{"formula": "CoNi", "sg": "P63/mmc", "xc": "WC", "density of states within about 0.2 eV of the Fermi level [states/eV per atom]": 1.033, "mean Fermi velocity [10⁵ m/s]": 3.233, "spin polarisation near the Fermi level [%]": -69.59, "largest spin moment on one atom [μB]": 1.704, "experiment": "CoNi (alloy, Fm-3m): ordered moment = 1.8 μB (for Co, neutron diffuse scattering)"}
{"formula": "Ni2RhFe", "sg": "P3m1", "xc": "RPBE", "density of states within about 0.2 eV of the Fermi level [states/eV per atom]": 1.460, "mean Fermi velocity [10⁵ m/s]": 2.185, "spin polarisation near the Fermi level [%]": -51.02, "largest spin moment on one atom [μB]": 2.789}
{"formula": "hexagonal close-packed La", "case": "uniaxially strained by -2.4% along [11-20]", "xc": "BLYP", "density of states within about 0.2 eV of the Fermi level [states/eV per atom]": 2.235, "mean Fermi velocity [10⁵ m/s]": 2.988, "energy relative to the unstrained cell [meV/atom]": 2.165, "uniaxial stress, positive in tension [GPa]": -0.800}
{"formula": "CoFeLi2P2", "sg": "P-4m2", "case": "+1% equibiaxial strain in (001), other strain components zero", "xc": "DFT (PBEsol)", "remark": "doubtful: the average over energy may be far from the value at the Fermi level itself, and can even change the other way", "density of states within about 0.2 eV of the Fermi level [states/eV per atom]": 0.246}